{"compound": "Sr2SnPbSi", "space_group": "Pm, no. 6", "method": "HSE06", "lowest optical phonon at the zone centre (negative if imaginary) [cm⁻¹]": 51.08}
{"compound": "Mo", "space_group": "P6/mmm", "method": "SevenNet-0 (machine-learned potential)", "remark": "without LO-TO splitting", "top optical phonon [cm⁻¹]": 130}
{"compound": "Al3BN4", "space_group": "P-43m, no. 215", "system": "+0.5% (110) biaxial strain", "method": "MS0", "energy relative to the unstrained cell [meV/atom]": 0.625, "mean in-plane stress, positive in tension [GPa]": 2.703}
{"compound": "CaHgZnS3", "space_group": "P3m1", "method": "GGA-PBEsol", "remark": "doubtful", "mean electronic relative permittivity": 6.771, "long-wavelength refractive index (mean over directions)": 2.602}
{"compound": "Hf2NiAl", "space_group": "Pmm2, no. 25", "method": "PET-OMat-S (machine-learned potential)", "bulk modulus [GPa]": 112}
{"compound": "Cd3ZnSe4", "space_group": "R3m, no. 160", "system": "at p = 1 GPa", "method": "Stillinger-Weber (force field)", "volume [Å³ per atom]": 25.9}
{"compound": "YPd", "space_group": "Cmcm, no. 63", "method": "rev-vdW-DF2", "remark": "doubtful", "mean Fermi velocity [10⁵ m/s]": 4.603}
{"compound": "SrMg3Si2", "space_group": "Pn-3m, no. 224", "method": "PET-OMat-S (machine-learned potential)", "bulk modulus [GPa]": 45}
{"compound": "TiSi2C3", "space_group": "P3m1, no. 156", "method": "GW (G0W0 from PBE)", "theoretical smallest direct gap [eV]": 1.862}
{"compound": "CsInBr3", "space_group": "Imm2, no. 44", "system": "-1.5% (001) biaxial strain", "method": "GGA-PBEsol", "static permittivity": 5.5}
{"compound": "SrZrAg2", "space_group": "P4/mmm", "method": "GGA-PBEsol", "density of states within about 0.2 eV of the Fermi level [states/eV per atom]": 1.025, "mean Fermi velocity [10⁵ m/s]": 2.820, "shear modulus (Hill average) [GPa]": 19.52, "Young's modulus (Hill average) [GPa]": 53.03, "elastic constant C11 [GPa]": 70.46, "elastic constant C12 [GPa]": 61.30}
{"compound": "KBeP", "space_group": "P-6m2, no. 187", "method": "LDA", "hole mass (harmonic mean over directions) [m_e]": 0.453}
{"compound": "zinc-blende SiGe", "space_group": "F-43m", "system": "+3.6% uniaxial strain along [001]", "method": "Tersoff (force field)", "remark": "without LO-TO splitting", "top optical phonon [cm⁻¹]": 443, "measured": "Si0.5Ge0.5 (diamond-type random alloy, Fd-3m): highest zone-centre phonon = 490 cm⁻¹ (film, 300 K, Raman scattering)"}
{"compound": "BeCd3Te4", "space_group": "I-42m, no. 121", "method": "r²SCAN", "shear modulus (Hill average) [GPa]": 18.45, "Young's modulus (Hill average) [GPa]": 48.66, "elastic constant C11 [GPa]": 61.03, "elastic constant C12 [GPa]": 36.78, "elastic constant C13 [GPa]": 36.80}
{"compound": "GaAl5P5As", "space_group": "Cm, no. 8", "method": "TASK", "theoretical smallest direct gap [eV]": 2.741}
{"compound": "Sr2Ru4Ge2AsP", "space_group": "Amm2, no. 38", "system": "+1% (100) biaxial strain", "method": "r²SCAN", "longest distance from Ge to its first shell of neighbours [Å]": 2.439, "strain normal to the (100) plane [%]": -0.396}